First-principles data

formula  space group  theory  remark  magnetic moment per atom [Bohr magnetons per atom]  observed
Eu9MgB20O41S2  No. 176  r2SCAN+D3  -  0.78  -
SrFe12O19  P63/mmc  rVV10  -  0.50  saturation moment per atom 0.625 μB
BaMn2P2  No. 139  r2SCANh  in its own antiferromagnetic order  0.00  -
chalcopyrite copper iron disulfide  -  r2SCAN+D4  in its own antiferromagnetic order  0.00  -
layered LiVO2  -  r2SCAN  in its own antiferromagnetic order  0.00  -
L21 Ni2HfAl  -  rev-vdW-DF2  -  0.00  -
GdPd3  No. 221  BLYP  in its own antiferromagnetic order  0.00  saturation moment per atom 1.75 μB (cubic AuCu3 type, 1.8 K, isothermal magnetisation)
Ni2MnIn  No. 225  HSE06+D3  D3 may have made this false  1.50  saturation moment per atom 1.028 μB (5 K, SQUID magnetometry)
trogtalite (cobalt diselenide)  -  vdW-DF2  -  0.33  -
CdCl2-type NiCl2  R-3m  vdW-DF-cx  in its own antiferromagnetic order  0.00  -
TaCl3  C2/m  revTPSS  -  0.00  -
FeB-type manganese monoboride  -  r2SCAN  -  1.04  saturation moment per atom 0.96 μB (extrapolated to 0 K)
YbAgGe  No. 189  optB88-vdW  -  0.00  -
gaspéite (nickelous carbonate)  -  MS2  in its own antiferromagnetic order  0.00  -
UO2  Fm-3m  BEEF-vdW  -  0.67  -
CuFeSe2  P-42m  optB88-vdW  in its own antiferromagnetic order  0.00  -